GaIn3As4 at −1.5% strain by golden rule with model ε(q) on k·p from HSE with spin-orbit coupling, exact exchange interpolated by composition → log10 of the direct electron-electron-hole Auger recombination coefficient -28.33 cm⁶/s
scheelite-type CaMoO4 [I41/a] by HSE06 → calculated smallest valence-to-conduction band separation at the same k-point 4.87 eV [experiment: band gap = 4.5 eV (tetragonal scheelite, single crystal, optical absorption)]
SrCdGeS4 [Ama2] by r²SCAN → ρ_calc 3.83 g/cc, E_hull (compound itself excluded from the hull) -30 meV/atom, E_coh per atom 3.82 eV atom⁻¹ [experiment: density = 3.908 g/cm³ (orthorhombic, X-ray density)]
barium cadmium arsenide Ba2CdAs2 [I4/mmm] by HSE06 → calculated smallest valence-to-conduction band separation at the same k-point 1.04 eV
BaGaSiH [P3m1] by r2SCAN+rVV10 → calculated electronic band gap 0.73 eV
Ru: the Ru(0001) surface with 1 Cu, 1 O and 1 H added, structure dc0814 by PBEsol → E_rel (start = 0) -1.97 eV
(001) surface of Sb-containing Si at +3.5% strain and a relative As chemical potential of −0.1 eV by r²SCAN → surface energy per unit area 0.651 J/m2, chemical potential at which the surface clears -0.881 eV, mean surface stress 2.00 N/m, distance in chemical potential to a phase boundary 0.70 eV, segregation energy (E_segr) -1.12 eV
HfO2: polar orthorhombic HfO2 with 1 Sr and 2 H added, and 1 Hf and 1 O removed, in charge state +1, structure 58b10c by PBEsol → E_rel (start = 0) 0.53 eV